{"formula": "ordered Ta0.5Nb0.5OBr2I", "sg": "No. 8", "case": "+1.6% uniaxial strain along [001]", "xc": "r2SCAN+rVV10", "computed minimum direct band gap [eV]": 1.221}
{"formula": "Y6Ge3Se2S", "sg": "No. 12", "case": "+1.5% biaxial strain in the (001) plane, other dimensions held", "xc": "HSE06", "computed E_gap [eV]": 0.0}
{"formula": "AlB2-type TiB2", "sg": "No. 191", "xc": "r²SCAN", "DOS near E_F (about ±0.4 eV) [states/eV per atom]": 0.135, "unscreened plasma energy averaged over polarisation directions [eV]": 3.705, "ab-plane unscreened plasma frequency [eV]": 3.797, "(ρλ)_avg over directions [10⁻¹⁶ Ω m²]": 22.78, "ρλ perpendicular to the c-axis [10⁻¹⁶ Ω m²]": 20.93, "ρ_0 × λ (∥ c) [10⁻¹⁶ Ω m²]": 27.70}
{"formula": "In3AlN2SbP", "sg": "No. 8", "xc": "LDA", "E_form [eV per atom]": -0.1}
{"formula": "M-type LuTaO4", "sg": "No. 15", "case": "-1.5% uniaxial strain along [001]", "xc": "r²SCAN", "atomic volume [Å³ per atom]": 12, "measured": "unstrained LuTaO4 (P2/c): volume 11.92 Å³/atom (diffraction)"}
{"formula": "ReGe", "sg": "No. 198", "case": "on the lattice of ReSi", "xc": "r2SCAN+SOC", "DOS near E_F (about ±0.2 eV) [states/eV per atom]": 0.643}
{"formula": "AlSeCl7", "sg": "P1", "case": "at 4 GPa", "xc": "MACE-MPA-0+D3(BJ) (machine-learned potential)", "frequency of the lowest Γ-point optical mode (negative values denote imaginary frequencies) [cm^-1]": 59.77}
{"formula": "Hg2Cd4SeTe5", "sg": "No. 156", "xc": "PET-OMat-S (machine-learned potential)", "K_0 [GPa]": 35}
{"formula": "LaScNiCu", "sg": "No. 38", "xc": "r²SCAN", "atomic volume [Å³ per atom]": 20}
{"formula": "ZrSnPtS6", "sg": "No. 156", "xc": "optPBE-vdW", "frequency of the lowest Γ-point optical mode (negative values denote imaginary frequencies) [cm^-1]": 19.09}
{"formula": "Nb2GaC MAX phase", "sg": "No. 194", "case": "+2.4% biaxial strain in the (10-10) plane", "xc": "PBEsol", "remark": "without LO-TO splitting", "highest phonon wavenumber at q = 0 (without LO–TO splitting) [cm^-1]": 662}
{"formula": "Ti3ZnN", "sg": "No. 194", "xc": "PET-OMat-S (machine-learned potential)", "second-order elastic constant C44 [GPa]": 38.53, "Voigt-Reuss-Hill Poisson ratio ν_VRH": 0.296, "longitudinal acoustic velocity (polycrystalline average) [km s⁻¹]": 6.293, "transverse wave speed c_T in a polycrystalline solid [km s⁻¹]": 3.388, "Debye temperature from elastic wave velocities [K]": 468.1}